With PBEsol, we obtain for L12 Cu<sub>3</sub>Pt a mean atomic volume of 12.3 A^3/atom. With LDA, we obtain for rhombohedral ordered Hf<sub>0.6</sub>Zr<sub>0.4</sub>N (space group R-3m, No. 166) (+3% strain applied along the [010] axis) a density of states N(E) averaged over approximately E<sub>F</sub> ± 0.2 eV of 0.294 states/eV per atom, an elastic strain energy of 12.32 meV/atom and a uniaxial stress (+ tensile, − compressive) of 11.33 GPa. Calculations on monoclinic ordered GeS<sub>0.25</sub>Te<sub>0.75</sub> (space group Pm, No. 6) with optB88-vdW yield a directionally averaged hole effective mass (harmonic mean) of 0.107 m0. With MACE-MPA-0 (machine-learned potential), we obtain for Sc2GaAlO6 (space group R3) an isotropic shear modulus μ (Hill approximation) of 86.39 GPa, a Hill-averaged Young's modulus of 223.9 GPa, a stiffness matrix element C11 of 327.1 GPa, a stiffness matrix element C12 of 142.4 GPa, a stiffness matrix element C13 of 110.5 GPa and a stiffness matrix element C33 of 278.1 GPa. With PBE, we obtain for Ba2ZrHfO6 (space group P4/mmm) an isotropic shear modulus μ (Hill approximation) of 96.67 GPa, a Hill-averaged Young's modulus of 240.0 GPa, a polycrystalline Poisson's ratio ν (Hill average) of 0.241, a longitudinal acoustic velocity (polycrystalline average) of 6.309 km/s and a speed of sound (shear waves, polycrystal) of 3.684 km/s. Calculations on tetragonal PbTiO3 (space group P4mm) (-2.4% biaxial strain in the (100) plane) with PBE (remark: without LO-TO splitting) yield a maximum zone-center phonon frequency (no LO-TO splitting) of 738 cm⁻¹. In the lab, unstrained PbTiO3 (tetragonal perovskite, P4mm) shows a highest zone-centre phonon of 626.8 cm⁻¹ (ceramic, 300 K, unpolarised Raman). Calculations on trigonal AlAsGa<sub>2</sub>P<sub>2</sub> (space group P3m1, No. 156) with HSE03 yield a calculated minimum direct energy gap of 1.880 eV. With LDA, we obtain for cubic GeIrPt (space group F-43m, No. 216) (remark: doubtful: it includes the strain energy of another functional's geometry) a heat of formation of -0.25 eV/atom.